Calculated properties

formula  symmetry  case  functional  remark  calculated bandgap [eV]  expt.
Zn₂HgSn₂Te₅  R3m  -  r2SCAN  doubtful: the gap is so narrow that the bands may be crossed or inverted  0.0  -
SnGe₂STe₂  P-3m1  at 3 GPa  HSE06  -  0.0  -
Ru₄W  I4/m  -  HSE06  -  0.0  -
Al₂Ga₂Sc₃N₇  R3m  +1.2% uniaxial strain along [11-20]  r2SCAN0  -  2.8  -
Al2CuInO5  P3m1  on the lattice of Sc2CuInO5  HSE06  -  0.0  -
anatase-type ZrO2  I41/amd  -  r2SCAN  -  4.5  ZrO2 (P21/c): band gap 5.5 eV
FeLaMg₂Ba  P4/mmm  -2% biaxial strain in the (001) plane  PBEsol+DMFT  -  0.0  -
Sc₂PBi  P6₃/mmc  -  TM  -  0.0  -
Al₃CoW₂  R-3m  +3% biaxial strain in the (0001) plane  HSE06  -  0.0  -
ZnNa₂F₄  I4/mmm  -  evGW0@r2SCAN  -  8.9  -
ordered CaAuAs₀.₅Sb₀.₅  P3m1  -  N12-SX  -  0.0  -
AuPt₂Ni₂Sc  Imm2  +1.6% biaxial strain in the (001) plane  r2SCAN  -  0.0  -
Al₄Ru₅Hf  P4/mmm  at 5 GPa  M06-SX  -  0.0  -
CoY  Cmcm  -3% uniaxial strain along [100]  mBEEF  -  0.0  -
Ga₆InN₃As₄  R3m  -  HSE06  -  0.0  -
B1 calcium oxide  -  -3.6% biaxial strain in the (110) plane, other dimensions held  GLLB-SC  -  7.1  unstrained CaO (rock-salt, Fm-3m): band gap 7.09 eV
Sr2FeO4  I4/mmm  spins up-down-up-down  HSE06  -  0.5  -
B4 magnesium sulfide  -  -  PBEsol  -  3.3  -
C₃H₉ClSi  P2₁/m  at 1.5 GPa  BLYP+D3  -  6.4  -
LiNbRuSi  F-43m  -  evGW0@r2SCAN  -  0.4  -
ZnAs₂Te  R3m  -  LC-ωPBE  doubtful: the step to a band edge, which was taken from another method's bands, may not hold here  4.6  -
silver zinc tin sulfide  Aem2  -  PBEsol  doubtful: the gap is so narrow that the bands may be crossed or inverted  0.1  -
Sr4TaSbN2O6  Amm2  -  DD-PBE0  -  4.5  -
NbZr₂Hf₃N₆  P3m1  -  LDA  -  0.0  -
FeMnO3  P21/m  at 12 GPa  PBEsol  -  0.0  -
AgCo₃TaTi  R3m  -  HSE06  -  0.0  -
COTe  R3m  -  PBEsol+D3(BJ)  -  3.3  -
SrMgZnF6  P312  +1% biaxial strain in the (0001) plane, other dimensions held  PBEsol  -  5.2  -
ordered Cs₀.₅K₀.₅Te₀.₅Se₀.₅  P3m1  -  PBEsol0  -  2.1  -
Mn6Al5Ge  Cmmm  -  SOGGA  -  0.0  -
Ca₂GeP₂  Cmc2₁  -  PBEsol  doubtful: the gap is so narrow that the bands may be crossed or inverted  0.1  -
CuAsSeTe  R-3m  -  HSE06+D3(BJ)  -  0.7  -